With r2SCAN, we obtain for K2H4CoS2O10 (P-1, no. 2) a calculated energy gap of 1.74 eV. Calculations on CsCoCl3 (P6_3/mmc, no. 194) (+2.25% biaxial strain in the (0001) plane) with PBEsol yield a calculated energy gap of 0.00 eV. With vdW-DF-cx, we obtain for Cl (Cmce) (at 6 GPa) a calculated energy gap of 1.65 eV. Calculations on InSe (C2/m, no. 12) (-0.5% biaxial strain in the (100) plane) with HSE06+D3 (remark: doubtful: the k-points may have missed a band edge, or a crossing of bands) yield a calculated energy gap of 1.98 eV. When unstrained InSe (ε and β) is measured, the band gap is 1.25 eV (298 K, direct, approximate). Calculations on CuGe2P3 (Cc, no. 9) with HSE06 yield a calculated energy gap of 0.68 eV. In the lab, CuGe2P3 (phase not stated) shows a band gap of 0.9 eV (298 K). With HSE06+D3(BJ), we obtain for C4H6Se4 (P2_1/c, no. 14) (remark: doubtful: the cell's symmetry or starting geometry may have kept it from a lower structure) a calculated energy gap of 0.00 eV. With HSE06+D3, we obtain for C2ClNO (P-1, no. 2) (at 0.5 GPa) a calculated energy gap of 5.04 eV. Calculations on C14H8Fe2N6O4S4 (P-1, no. 2) (at 4 GPa) with DD-RSH-CAM yield a calculated energy gap of 3.89 eV. Calculations on AlIn3Ga4As6Sb2 (Pm, no. 6) with PBEsol yield a calculated energy gap of 0.00 eV. With r2SCAN, we obtain for LaRu2Zn2C (P4/mmm) a calculated energy gap of 0.00 eV. With PBE0, we obtain for In6S7 (P21/m) a calculated energy gap of 1.44 eV. In experiments on it, the band gap is 0.64 eV (single crystal, electrical conductivity and Hall coefficient against temperature). With DD-r²SCANH, we obtain for C6H6N4O2 (P-1, no. 2) a calculated energy gap of 5.81 eV.